First-principles data

formula & space group & system & theory & remark & result & lab value \\
\hline
TlGeVCl6 & P312 & Cd substituting for Tl, 16.7% Cd & DFT (r2SCAN) & - & net spin magnetisation per cell 13 Bohr magnetons; maximum atom-resolved spin moment 1.968 Bohr magnetons & - \\
TiTaNbIr intermetallic & F-43m & (110) face, 11.2-Å-thick slab & MS-B86bl & doubtful: it includes the strain energy of another functional's geometry & γ_surf 2.54 J m-2 & - \\
scandium gallium aluminum nitride Sc2GaAl3N6 & P3m1 & nitrogen-site arsenic (As_{N}) (site 5 of 6), site fraction 1/24 & DD-r2SCANH & - & calculated maximum bandgap in the neighbourhood of the Fermi energy 1.543 eV; calculated HOMO-LUMO energy gap ΔE_HL 1.543 eV & - \\
Ta3AlC2 MAX phase & - & aluminum-site magnesium (Mg_{Al}), 12.5% Mg doping & DFT (r2SCAN) & - & unit-cell edge length a 3.091 Å; length of lattice vector c 19.27 Å; avg. dopant–NN distance (12 neighbors) 2.999 Å; relative change in mean atomic volume 0.636 % & - \\
Au2Ag intermetallic & Cmcm & (100) face, 10.2-Å-thick slab & r2SCAN+D3(BJ) & - & vacuum work function 4.69 eV & - \\
MgZrPdAg intermetallic & F-43m & neutral vacancy on the magnesium sublattice (V_{Mg}), 32-atom supercell, referenced to the pure elements & DFT (r2SCAN) & - & formation enthalpy 2.29 eV & - \\
Ca2Cu3ZnGa4 intermetallic & P-4m2 & neutral vacancy on the gallium sublattice (V_{Ga}) (site 1 of 3), supercell size: 30 atoms & hybrid DFT (HSE06) & - & mean density of states in a window of roughly ±0.4 eV centred on E_F 0.350 states/eV per atom & - \\
TlHfS2F & P2_1/m & (010) face, 5.5-Å-thick slab & HSE12 & - & calculated min. direct gap 2.259 eV & - \\
ordered Cs0.5Rb1.5KAs & P3m1 & - & DFT-PBEsol & - & mean density of states in a window of roughly ±0.4 eV centred on E_F 0.751 states/eV per atom & - \\
ordered Zn0.5Cd0.5SnSb2 & I-4 & - & DFT-PBEsol & - & average volume per atom 32.6 Å^3/atom & - \\
nickel germanide Ni5Ge & - & (100) surface slab, thickness ≈ 11 Å, Pd substituted for the outermost Ni & DFT (r2SCAN) & - & magnetic moment per atom 0.27 μ_B/atom & - \\
SrGeV2O8 & P-3 & - & DD-RSH-CAM & - & calculated maximum bandgap in the neighbourhood of the Fermi energy 6.653 eV; calculated HOMO-LUMO energy gap ΔE_HL 6.653 eV & - \\
ScPd2In2 intermetallic & P-3m1 & (0001) face, 16.4-Å-thick slab & WC & - & vacuum work function 4.10 eV & - \\
GaNbO4 & I41md & (110) surface, 4.6 Å film & hybrid DFT (HSE06) & - & calculated energy gap 5.08 eV & - \\
ScPd & Cmcm & (110) surface, 9.4 Å film & MS-PBEl & - & vacuum work function 2.59 eV & - \\
pyrite-type MgO2 & - & oxygen-site selenium (Se_{O}), site fraction 1/32 & hybrid DFT (HSE06) & - & calculated maximum bandgap in the neighbourhood of the Fermi energy 4.746 eV; calculated HOMO-LUMO energy gap ΔE_HL 4.746 eV & MgO2 (Pa-3): optical gap = 4.41 eV (nanostructure, UV-Vis absorption) \\